formula  symmetry  system  functional  remark  result  experiment
intermetallic LaPdAlGa  #38  superlattice, 1/1 stacking  PET-MAD-S 1.6 (machine-learned potential)  -  atomic volume 21.5 Å3/atom  -
Zn2SeS  P4/mmm  1 + 1 superlattice  r2SCAN  -  atomic volume 17.5 Å3/atom  -
ZrSnGe2O8  #65  superlattice, 1/1 stacking  PBEsol  -  E_f -2.13 eV per atom  -
Cd3Hg3S4Se2  #1  superlattice, 2/2 stacking  HSE06  -  median optical excitation energy 5.044 eV  -
La2Ni2Sn2SiGe  #38  superlattice, 1/1 stacking  r2SCAN  -  atomic volume 21.2 Å3/atom  -
intermetallic GdYRu2Pd2  #51  superlattice, 2/2 stacking  r2SCAN  doubtful: it includes the strain energy of another functional's geometry  E_f -0.51 eV per atom  -
AcHClI  R3m  -  r²SCAN+D3(BJ)  -  E_f -1.96 eV per atom  -
intermetallic Mn3Fe3Co2  #11  superlattice, 2/2 stacking  HSE12  -  calculated bandgap energy 0.00 eV  -
MgCdZn2Se4  Pmm2  -  OFR2  -  conduction-band effective mass 0.13 m0  -
ZrSnS4  I-4  -  PET-OMat-S (machine-learned potential)  -  atomic volume 31.8 Å3/atom  -
CdZn2Bi2  P-3m1  -  HSE06  -  near-Fermi-level density of states (DOS, window half-width ≈ 0.4 eV) 0.249 states/eV per atom  -
tetragonal YC2  I4/mmm  -  PBEsol  -  E_f -0.23 eV per atom  formation enthalpy = -98.01 kJ/mol (High-temperature mass spectrometry of De Maria et al.)
MgCu2SnTe4  P-42m  -  LDA  doubtful: it includes the strain energy of another functional's geometry  E_f -0.16 eV per atom  -
intermetallic Fe2CoAl2Ga2  #69  superlattice, 1/1 stacking  LAK  doubtful: the average over energy may be far from the value at the Fermi level itself, and can even change the other way  near-Fermi-level density of states (DOS, window half-width ≈ 0.4 eV) 0.577 states/eV per atom  -
intermetallic VPdAu  #47  superlattice, 1/1 stacking  LDA  doubtful: it includes the strain energy of another functional's geometry  E_f -0.19 eV per atom  -
PdCuSe4  P2/m  -  r2SCAN  -  E_f -0.20 eV per atom  -